Computed values

Formula, Symmetry, Theory, Remark, Average volume per atom [Å³/atom], lab value
cubic Laves phase Fe2Gd, -, RPBE, -, 17, -
Sn2Rh, I4/mcm, optB88-vdW, -, 20, volume = 19.25 Å³/atom (diffraction)
rock-salt ThN, Fm-3m, SCAN, -, 17, volume = 17.01 Å³/atom (diffraction)
1T-titanium diselenide, -, HSEsol, -, 22, volume = 21.60 Å³/atom (diffraction)
B2 LaMg, Pm-3m, rVV10, -, 31, volume = 31.29 Å³/atom (diffraction)
CdCs2Ge3S8, P212121, optB86b-vdW, -, 28, "volume = 28.32 Å³/atom (293 K, diffraction)"
SiP2O7, Pa-3, revPBE+D3, -, 11, SiP2O7 (P21/c): volume = 11.01 Å³/atom (diffraction)
Pd3P2S8, P-3m1, vdW-DF-cx, -, 22, volume = 22.54 Å³/atom (diffraction)
aragonite-type strontium carbonate, -, vdW-DF2, -, 14, volume = 12.84 Å³/atom (diffraction)
zinc-blende ZnSe, F-43m, "PET-MAD (a learned potential that was trained on r2SCAN), at its own relaxed structure and not DFT's", -, 23, volume = 22.55 Å³/atom (diffraction)
high-temperature Ru2Ge3, -, r2SCANh, -, 15, volume = 14.76 Å³/atom (diffraction)
clathrate-I Au3Ba4Ge20, -, optB86b-vdW, -, 24, volume = 23.32 Å³/atom (diffraction)
AuEuSb, P63/mmc, HSEsol, -, 26, volume = 26.70 Å³/atom (diffraction)
Mn2BaSb2, I4/mmm, PBE+D3, D3 may have made this false, 26, -
full-Heusler MnRu2Si, -, BEEF-vdW, -, 13, -
K2Si4O9 (potassium tetrasilicate), P63/m, HSE06, -, 12, volume = 12.00 Å³/atom (diffraction)
orpiment (As2S3), P21/c, "MACE-MPA-0 (a learned potential that was trained on PBE), at its own relaxed structure and not DFT's", -, 28, volume = 23.14 Å³/atom (diffraction)
rhombohedral antimony, R-3m, vdW-DF3-opt2, -, 31, "volume = 29.99 Å³/atom (78 K, diffraction)"
rock-salt RbBr, Fm-3m, BEEF-vdW, -, 45, volume = 40.65 Å³/atom (diffraction)
CaSi2B2O8, Pnma, HSE06, -, 11, volume = 10.46 Å³/atom (diffraction)
alpha-pentatantalum trisilicide, I4/mcm, HSEsol, -, 15, volume = 15.76 Å³/atom (diffraction)
galenobismutite (Bi2PbS4), -, r2SCAN, it relaxed far from the starting structure, 26, volume = 24.86 Å³/atom (diffraction)
full-Heusler Ni2HfSn, Fm-3m, r2SCANh, -, 15, volume = 15.19 Å³/atom (diffraction)
ZnCs2Ge3Se8, P212121, r2SCAN+D3, -, 30, "volume = 30.14 Å³/atom (293 K, diffraction)"
Cu2CoSnS4 (copper cobalt tin sulfide), I-42m, RPBE, -, 21, volume = 19.63 Å³/atom (diffraction)
Ba2Cu3O4Cl2, I4/mmm, BLYP, -, 21, volume = 19.10 Å³/atom (diffraction)
α-ThSi2-type lanthanum disilicide, I41/amd, r2SCAN0, -, 22, -
Ba5B3O9F, Pnma, revTPSS, -, 16, "volume = 16.12 Å³/atom (293 K, diffraction)"
zinc-blende GaP, F-43m, PBE, -, 21, volume = 20.24 Å³/atom (diffraction)
rock-salt RbCl, Fm-3m, vdW-DF3-opt2, -, 35, volume = 35.63 Å³/atom (diffraction)
Sb2O5 (antimony pentoxide), C2/c, HSE06, -, 12, volume = 11.37 Å³/atom (diffraction)
RbAuI3, C2/m, BLYP, it relaxed far from the starting structure, 53, "volume = 40.85 Å³/atom (295 K, diffraction)"